Formula & Symmetry & System & Functional & Remark & Result & measured \\
\hline
SrAuSbTe3 & P21/m & (010) surface, 8.8 Å film & GGA-PBEsol & - & IP 4.62 eV & - \\
Sn₂SiGe₃ & Pmm2 & phosphorus dopant on a germanium site (P(Ge)) (next to 2 Ge and 2 Si), substituted fraction x = 1/12 & r²SCAN & - & mean density of states in a window of roughly ±0.4 eV centred on E_F 0.176 states/eV per atom & - \\
Y8CuSe7 & I4/mmm & - & TM & - & mean density of states in a window of roughly ±0.4 eV centred on E_F 0.470 states/eV per atom & - \\
ScPd₄Au₅ intermetallic & P-1 & - & GGA-PBEsol & - & mean density of states in a window of roughly ±0.2 eV centred on E_F 0.322 states/eV per atom; isotropic shear modulus μ (Hill approximation) 51.92 GPa; E_VRH 141.8 GPa; isotropic Poisson ratio (VRH) 0.366; polycrystalline longitudinal sound velocity 4.038 km s⁻¹; isotropic aggregate V_S 1.859 km s⁻¹ & - \\
LaPt4Ni & P-31m & Ir substituting for Pt (6-fold site), 1 in 24 & GGA-PBEsol & - & substitution energy 0.91 eV & - \\
HfSi2C3 & Imm2 & - & HISS & - & theoretical energy band gap 1.61 eV & - \\
Sn₂GeS₂Se₄ & C2/m & two-dimensional crystal, 1 monolayer & r2SCAN+D3(BJ) & - & IP 6.21 eV & - \\
SrPbSn2O6 & I-42m & - & HSE & - & mass per unit volume 7.821 g cm⁻³; avg. NN distance r_NN 2.166 angstrom; cell parameter a 5.690 angstrom; c-axis length 8.238 angstrom; average nearest-neighbor distance around Sr (CN = 8) 2.723 angstrom; average nearest-neighbor distance around Pb (CN = 8) 2.736 angstrom & - \\
ordered CuSn₀.₇₅Si₀.₂₅P₂ & C2 & - & PET-MAD-S 1.6 (machine-learned potential) & - & formation enthalpy -0.05 eV per atom & - \\
CaMgAuIn & C2/m & (110) surface, 8.2 Å film & HSE12s+SOC & doubtful: it includes the strain energy of another functional's geometry & surface energy 0.95 J/m^2 & - \\
PdAuSn intermetallic & I4mm & - & mBEEF & - & mean density of states in a window of roughly ±0.4 eV centred on E_F 0.357 states/eV per atom & - \\
Fe2Se3 & R-3c & - & PBEsol+SOC & - & mean density of states in a window of roughly ±0.4 eV centred on E_F 0.847 states/eV per atom & - \\
RuAl₆ intermetallic & Cmcm & - & r2SCAN+rVV10 & - & mean density of states in a window of roughly ±0.4 eV centred on E_F 0.256 states/eV per atom & - \\
FePt₃Ga intermetallic & C2/c & (100) surface, 8.7 Å thin film & r²SCAN & - & avg. NN distance r_NN 2.549 angstrom; distance between the top and bottom atomic planes of the slab 6.795 angstrom; shortest interatomic contact 2.498 angstrom & - \\
NdFe₄Al₈ intermetallic & I4/mmm & neutral aluminum vacancy defect (Vac(Al)) (14-fold site), simulation box of 26 atoms & r²SCAN & - & mean density of states in a window of roughly ±0.4 eV centred on E_F 0.574 states/eV per atom; spin polarization around the Fermi energy -28.25 %; total magnetization of the cell 20.91 μB; maximum local spin moment 2.691 μB & - \\
Ru₃Ir₂Co₅ intermetallic & P3m1 & - & r²SCAN & - & mean density of states in a window of roughly ±0.4 eV centred on E_F 0.923 states/eV per atom; spin polarization around the Fermi energy -25.81 %; maximum local spin moment 1.966 μB & - \\
SbAsTe₃ & C2/m & silicon dopant on an antimony site (Si(Sb)), substituted fraction x = 1/6 & DFT-LDA & - & theoretical highest occupied to lowest unoccupied eigenvalue gap 0.000 eV & - \\
Ag₅Cu₄ intermetallic & Fmm2 & (010) surface, 11.8 Å thin film & GGA-PBEsol & - & theoretical energy band gap 0.00 eV & - \\
RbSrSb & P4/nmm & - & HSE & - & cell volume per atom 46.2 Å3/atom & - \\
Np₄SO₃ & Pm-3m & - & GGA-PBEsol & - & maximum local spin moment 3.158 μB & - \\
cesium thallium oxide CsTlO₂ & R-3m & - & revTPSS & doubtful: it includes the strain energy of another functional's geometry & formation enthalpy -0.94 eV per atom & - \\
Ca₃Pd₄Sn₂ intermetallic & C2/m & (010) surface, 6.8 Å thin film & HSE & doubtful: it includes the strain energy of another functional's geometry & surface energy 0.99 J/m^2 & - \\
ZrIrPdAl intermetallic & F-43m & (110) surface, 4.5 Å thin film & DFT-LDA & - & mean density of states in a window of roughly ±0.2 eV centred on E_F 0.779 states/eV per atom & - \\
W3Cr & Fm-3m & (110) surface, 8.7 Å film & r²SCAN & - & surface energy 3.47 J/m^2 & - \\
aluminum manganese tungsten oxide Al₂MnWO₈ & Cmmm & (010) surface, 9.7 Å thin film & r²SCAN & - & surface energy 0.48 J/m^2 & - \\
YWN3 & Pmc21 & (010) surface, 11.8 Å film & HISS & - & theoretical energy band gap 2.75 eV & - \\
KRhSe2 & P-3m1 & - & LAK & - & theoretical E_g^dir 1.569 eV & - \\
B19 AuTi martensite & - & (100) surface, 18.4 Å thin film & HSE12s & doubtful: the cells may be in different spin or electronic states, so their differences needn't come from the stated change & work function φ 3.97 eV & - \\
AlV₂C MAX phase & P6₃/mmc & silicon dopant on a carbon site (Si(C)), substituted fraction x = 1/8 & GGA-PBEsol & - & mean density of states in a window of roughly ±0.4 eV centred on E_F 0.597 states/eV per atom & - \\
cerium copper silicide CeCu₂Si₂ & I4/mmm & - & r²SCAN & - & cell volume per atom 16.1 Å3/atom & volume = 16.59 Å³/atom (198 K, diffraction) \\
Ti₄NbGa₃ intermetallic & I4/mmm & (100) surface, 6.5 Å thin film & GGA-PBEsol & - & surface energy 2.05 J/m^2 & - \\
strontium manganese fluoride SrMn₂F₆ & P-31m & - & r²SCAN & - & cell parameter a 5.536 angstrom; c-axis length 5.151 angstrom & - \\